Calculated properties

Within GGA-PBEsol, a Ga-for-Pt substitution in RhPtCuAl in F-43m (1 in 8) is found to have an electronic DOS in a window of about ±0.4 eV centered on the Fermi energy of 0.309 states/eV per atom. Within GGA-PBEsol, Hf2GaN in R-3m is found to have a c13 of 117.2 GPa, a c33 of 259.1 GPa, a c44 of 96.45 GPa, a Poisson's ratio (Hill) of 0.267, a longitudinal wave velocity of the polycrystalline aggregate of 4.897 km s⁻¹ and a shear sound speed (polycrystalline) of 2.762 km s⁻¹. The (11-20) surface of RbScGeCl6 in P312 (10.0 Å film) was studied in HSE, where its calculated direct band gap equals 4.450 eV. A neutral Ca-site vacancy (next to 6 Au, 2 Ca and 6 Sn) in Ca2Au3Sn2 in C2/m (42-atom cell, from the pure elements) was studied in PET-MAD-S 1.6 (machine-learned potential), where its E_f equals 3.0 eV. An atomically thin sheet of Nb3TeCl7 in P-3m1 (2 layers) was studied in rVV10, where its harmonic mean of the directional hole effective masses equals 2.775 mₑ. Neutral S on the Pt site (site 2 of 4) in ordered PtSSe0.75Te0.25 in Pm (24-atom cell, from the pure elements) was studied in HSE06+D3(BJ) (remark: doubtful: it includes the strain energy of another functional's geometry), where its E_f equals 2.8 eV. Within SevenNet-l3i5+D3(BJ) (machine-learned potential), an I-for-S substitution (site 2 of 3) in As2S5 in C2/c (1 in 20) is found to have a substitution energy E_sub of 0.0 eV. The (010) face of Pd3AgTe in P21/m (9.4 Å film) was studied in r2SCAN+SOC, where its electronic DOS in a window of about ±0.2 eV centered on the Fermi energy equals 0.424 states/eV per atom. Within GGA-PBEsol, TiFe3Al2 in P4/mmm is found to have a c13 of 134.2 GPa, a c33 of 311.9 GPa, a c44 of 113.0 GPa, a maximum atom-resolved spin moment of 0.949 μB, a Poisson's ratio (Hill) of 0.266 and a longitudinal wave velocity of the polycrystalline aggregate of 7.302 km s⁻¹. Within r²SCAN, the (101) face of Ag2Al in P4/nmm (11.1 Å film) is found to have a mean distance to the closest neighbouring atom of 2.783 Å, a z_max − z_min of the slab's atomic positions of 10.08 Å and a minimum distance between any two atoms of 2.749 Å. Ta3Sn in Pm-3n was studied in optB88-vdW, where its electronic DOS in a window of about ±0.4 eV centered on the Fermi energy equals 1.004 states/eV per atom. lithium niobite (LiNbO2) was studied in GGA-PBEsol, where its cell length a equals 2.891 Å and its unit-cell edge length c equals 10.39 Å. In experiments on it, a = 2.9, c = 10.46 Å (experimental value quoted from earlier work). The (11-20) face of V2SiN2S2 in P-6m2 (6.0 Å film) was studied in DFT-LDA, where its IP equals 5.7 eV. Within HSEsol, the (110) face of Ni2AuCu in P4mm (5.7 Å film) (remark: doubtful: it includes the strain energy of another functional's geometry) is found to have a surface energy γ of 1.2 J m⁻². The (11-20) face of DyTlSe2 in R-3m (4.1 Å film) was studied in GGA-PBEsol, where its calculated bandgap equals 0.0 eV. Within r2SCAN+D3(BJ), a Bi-for-Se substitution (site 5 of 6) in ordered WSe1.5Te0.5 in P1 (1 in 12) is found to have a cell length a of 3.349 Å, a b-axis lattice constant of 5.827 Å, a unit-cell edge length c of 14.10 Å, an average distance from the dopant site to its 3 nearest neighbors of 2.846 Å and a relative variation of the volume per atom of 2.468 %. Si3CGe2 in P3m1 was studied in PET-OMAD-S (machine-learned potential), where its volume per atom equals 17 Å3/atom. The (10-11) face of Mn3Sb2 in R-3m (4.5 Å film) was studied in GGA-PBEsol (remark: doubtful), where its mean distance to the closest neighbouring atom equals 2.503 Å, its z_max − z_min of the slab's atomic positions equals 3.854 Å and its minimum distance between any two atoms equals 2.406 Å. A neutral O interstitial in Cs2Pt3Te4 in Fmmm (36-atom cell) was studied in HISS+SOC, where its calculated largest E_g near the Fermi energy equals 1.375 eV and its calculated HOMO-LUMO gap equals 1.375 eV. ordered Ga0.4Al0.6Sb0.4P0.6 in Cm was studied in GGA-PBEsol, where its electron effective mass equals 0.37 mₑ. Within vdW-DF-cx, the (001) face of SrRuPb2O6 in P21/c (4.1 Å film) is found to have an E_vac − E_CBM of 3.9 eV. Within r²SCAN, BaPt4B4 in I4/m is found to have an electronic DOS in a window of about ±0.2 eV centered on the Fermi energy of 0.190 states/eV per atom. Within HSE, a slab model of the (101) surface of WGe2 (about 12 Å thick, with Al for the outermost Ge) is found to have an electronic DOS in a window of about ±0.2 eV centered on the Fermi energy of 0.414 states/eV per atom. Within PET-OMAD-S (machine-learned potential), ordered Zr2.5Ti0.5Zn2 in P4/mmm (remark: doubtful: it relaxed to a cell whose proportions differ from the given one's by over 8%) is found to have a ΔH_f of -0.2 eV/atom. Within GGA-PBEsol, the (110) face of CrTiZrN3 in I4mm (6.5 Å film) is found to have a surface energy γ of 1.3 J m⁻². An In-for-Si substitution (8-fold site) in Sc2Pt4AlSi3 in P-4m2 (1 in 12) was studied in PET-OMAD-S (machine-learned potential), where its substitution energy E_sub equals 0.9 eV. The (100) face of Cs2CdGeTe4 in I-42m (18.0 Å film) was studied in r2SCAN+D3(BJ), where its surface energy γ equals 0.3 J m⁻². ordered BaSe0.8Te0.2 in Immm was studied in GGA-PBEsol, where its harmonic mean of the directional hole effective masses equals 0.477 mₑ. Within GGA-PBEsol, the (010) face of Ba2CaAg2S4 in C2/m (6.1 Å film) is found to have a surface energy γ of 1.0 J m⁻². Within LDA (VWN), a slab model of the (001) surface of CeTeCl (about 8 Å thick) is found to have an electronic DOS in a window of about ±0.2 eV centered on the Fermi energy of 3.927 states/eV per atom, an electron spin polarization in an energy window around E_F of 99.70 % and a maximum atom-resolved spin moment of 1.002 μB. Within WC, the (110) face of MnP-type PtGe in Pnma (9.4 Å film) is found to have a work function φ of 4.7 eV. Within mBEEF, SrGaN in P4/nmm is found to have an electronic DOS in a window of about ±0.2 eV centered on the Fermi energy of 0.169 states/eV per atom.